Computed values

orthorhombic Hg3S6TaW2 in Amm2 by r2SCAN+rVV10 → volumetric mass density 9.15 g/cm3, ΔE vs. competing phases 26 meV atom⁻¹, crystal binding energy relative to isolated atoms 4.56 eV atom⁻¹, DOS at E_F 0.18 per eV per atom
chalcopyrite CuBSe2 in I-42d by HSE → theoretical energy band gap 2.39 eV
B2 LaMg in Pm-3m, spin-orbit: if heavy by isotropic Eliashberg theory in r2SCAN → T_c from the isotropic Eliashberg equations using r2SCAN with any SOC correction applied 1.7 K
monoclinic lutetium pyrosilicate in P21/c, temperature: 300 by Boltzmann equation in r2SCAN → r2SCAN BTE lattice thermal conductivity at 300 K, averaged over x, y and z 6.62 W/m·K, lowest directional κ_L at 300 K (r2SCAN) 6.00 W/m·K, κ_ph anisotropy ratio (max/min, 300 K, r2SCAN-BTE) 1.28, average frequency-normalised phonon linewidth at 300 K (Boltzmann transport, r2SCAN) 1.67 %, relative coherence contribution to the lattice thermal conductivity at 300 K (BTE, r2SCAN) 4.07 %; vs experiment: Lu2Si2O7 (C2/m): thermal conductivity = 4.4 W/(m K) (295 K)
CuBe2 in I4/mmm, spin-orbit: if heavy by r²SCAN → Allen-Dynes logarithmic average frequency ω_ln (r2SCAN, any SOC correction included) 36.4 meV, λ_ep⟨(ħω)²⟩ in r²SCAN, including any correction for spin–orbit coupling 659 meV²
tetragonal RaTe3 in P-421m, temperature: 600, bands: hse06, carriers: holes, doping: 19 by r2SCAN's bands fitted to HSE06's (with spin-orbit coupling) → HSE06+SOC band gap of the bands used 1.40 eV
MgBeTi2V2O8 in P21 by r2SCAN+U → E_f -2.90 eV atom⁻¹
Ba3AlO4F in Pnma by HSE → theoretical energy band gap 4.93 eV